- Mg2SiO4 in Fd-3m: rigid-ion Morse (force field) mean atomic volume 10 Å³/atom; vs experiment: volume = 9.36 Å³/atom (diffraction)
- SrPbHfTiO6 in Pmmm, -3% biaxial strain in the (001) plane: PBEsol mean atomic volume 12 Å³/atom
- Ba₂TiSnO₆ in P4/mmm: PET-OMat-S (machine-learned potential) mean atomic volume 14 Å³/atom
- CuAu-ordered GaAs₀.₅P₀.₅: PBE mean atomic volume 22 Å³/atom
- FeCo₂NiB₄ in Amm2: PET-OMat-S (machine-learned potential) mean atomic volume 8 Å³/atom
- inverse perovskite Sr₃SnO, under uniaxial strain of -1% in the [110] direction: PET-MAD-S 1.6 (machine-learned potential) mean atomic volume 27 Å³/atom
- ScTaO₄ in Cmmm, -1.2% isotropic strain within the (001) plane: MACE-MPA-0 (machine-learned potential) mean atomic volume 12 Å³/atom
- ZrW₂ in Fd3̄m, +2.25% isotropic strain within the (001) plane: r²SCAN mean atomic volume 19 Å³/atom; vs experiment: unstrained ZrW2 (Fd-3m): volume = 18.51 Å³/atom (diffraction)
- LuAlTiO₅ in Amm2, pressure: 6 GPa: r²SCAN mean atomic volume 12 Å³/atom
- ordered CdSe₀.₅Te₀.₅ in P3m1, -1.6% isotropic strain within the (0001) plane: PBEsol mean atomic volume 30 Å³/atom
- HgMnTe₂ in P3̄m1: r²SCAN mean atomic volume 29 Å³/atom
- ZrTiO4 in Cmmm, +1.5% uniaxial strain along [010]: PET-OMAD-S (machine-learned potential) mean atomic volume 12 Å³/atom